Computed values

PBEsol run on BaSr₄La₄ (No. 139) finished: cell volume per atom = 42 Å^3/atom
AM05 run on NaBrF₆ (No. 166) (remark: without LO-TO splitting) finished: top zone-centre optical mode = 547 1/cm
PBEsol run on Mn₂Zn₅Ga (No. 55) finished: speed of sound (longitudinal, polycrystalline) = 4.937 km s⁻¹, transverse elastic wave velocity in the polycrystal = 2.791 km s⁻¹, Θ_D (elastic) = 391.7 K
rev-vdW-DF2 run on Zr₂WTiTe₈ (No. 12), -1.5% (100) biaxial strain finished: near-Fermi-level density of states (DOS, window half-width ≈ 0.4 eV) = 0.569 states/eV per atom, strain energy = 3.902 meV per atom, half-trace of the in-plane stress tensor (compression negative) = -1.466 GPa
PBEsol run on M-Nb₂O₅ (remark: without LO-TO splitting) finished: top zone-centre optical mode = 999 1/cm [experimental value: Nb2O5 (H, P2/m): highest zone-centre phonon 995 cm⁻¹ (298 K)]
AK13 run on Ba₃ZrTi₂O₉ (No. 38) (remark: doubtful) finished: hole conductivity effective mass (directional harmonic mean) = 1.692 m₀
PBEsol run on Nb3B4 (Immm), +1.6% biaxial strain in the (010) plane finished: near-Fermi-level density of states (DOS, window half-width ≈ 0.2 eV) = 0.290 states/eV per atom, strain energy = 9.264 meV per atom, half-trace of the in-plane stress tensor (compression negative) = 9.050 GPa
rev-vdW-DF2 run on In₅GaSe₆ (No. 8), -1% (001) biaxial strain finished: cell volume per atom = 29 Å^3/atom
HSE06 run on Zr₃TaC₂ (No. 12) finished: near-Fermi-level density of states (DOS, window half-width ≈ 0.4 eV) = 0.468 states/eV per atom
rSCAN run on rock salt GaTe, uniaxial strain ε = +1.5% along [001] finished: cell volume per atom = 25 Å^3/atom [experimental value: unstrained GaTe (C2/m): volume 29.94 Å³/atom (diffraction)]
PBEsol run on NbSe₂Cl₂, two-dimensional structure, -2% in-plane uniaxial strain perpendicular to the shortest lattice vector finished: ionisation energy = 5.2 eV
r²SCAN run on Ru₇Co (No. 225), -0.8% (001) biaxial strain finished: theoretical E_gap = 0.0 eV